Calculated properties

1. CaZnAs [C2/m, no. 12]: DFT (r2SCAN) E<sub>g</sub> (r2SCAN, no SOC) 0.12 eV
2. SnSb2O6 [P-31m]: DFT (r2SCAN) E<sub>g</sub> (r2SCAN, no SOC) 1.60 eV
3. Sr<sub>2</sub>WO<sub>5</sub> [Pnma, no. 62]: DFT (r2SCAN) E<sub>g</sub> (r2SCAN, no SOC) 3.34 eV [measured: Sr2WO5 (Pna21): band gap 4.0 eV (powder, UV-vis diffuse reflectance)]
4. Tl<sub>4</sub>Mg<sub>3</sub>SnF<sub>12</sub> [Im-3m, no. 229]: DFT (r2SCAN) E<sub>g</sub> (r2SCAN, no SOC) 3.57 eV
5. CsAgC<sub>2</sub> [P4<sub>2</sub>/mmc, no. 131]: DFT (r2SCAN) E<sub>g</sub> (r2SCAN, no SOC) 2.69 eV
6. GeSbCl [P2/m, no. 10]: DFT (r2SCAN) E<sub>g</sub> (r2SCAN, no SOC) 0.93 eV
7. Cs<sub>3</sub>GaGe<sub>2</sub>O<sub>7</sub> [C2/c, no. 15]: DFT (r2SCAN) E<sub>g</sub> (r2SCAN, no SOC) 3.95 eV
8. In(SeO3)F [P21/m]: DFT (r2SCAN) E<sub>g</sub> (r2SCAN, no SOC) 3.54 eV